First-principles data

## AuCrGeTe5 in Pm, No. 6
r2SCAN+rVV10 results
calculated density: 7.18 g/cm³
E_coh per atom: 3.19 eV per atom
N(EF): 0.185 per eV per atom

## Ta3CoB4 in Pmmn, No. 59
r2SCAN results
remark: the magnetic order is undecided
largest local moment: 1.31 μB
volume magnetization μ0M: 0.00 T
magnitude of the spin polarisation of the Fermi-level density of states: 0.00 %
E(lowest non-FM order) − E(FM): -3 meV per magnetic atom

## CuFe2O4 in P-1, No. 2
r2SCAN+U results
formation energy from the elements: -1.37 eV per atom
measured: CuFe2O4 (α): formation enthalpy -967.97 kJ/mol (298 K)

## K3InAs2 in Ibam, No. 72
r2SCAN+rVV10 results
shear modulus: 10 GPa
modulus of elasticity: 25 GPa

## NbPSe in P4/nmm, No. 129
the learned potential PET-MAD, at its own relaxed structure and not DFT's results
MLIP-relaxed volume: 18.47 Å³/atom
MLFF-predicted E_form after MLFF relaxation: -0.713 eV per atom
formation energy with respect to competing phases, with relaxations and energies from the same ML interatomic potential: 163 meV atom⁻¹
measured: NbPSe (Immm): volume 17.15 Å³/atom (diffraction)

## Ni2IrO5 in Cc, No. 9
r2SCAN+U results
formation energy from the elements: -0.99 eV per atom

## Ti2V3N5(2 0 1) surface in C2/m, No. 12
r2SCAN results
workfunction: 3.52 eV

## CuHgF7 in P21, No. 4
SCAN results
total magnetic moment per atom: 0.00 μB per atom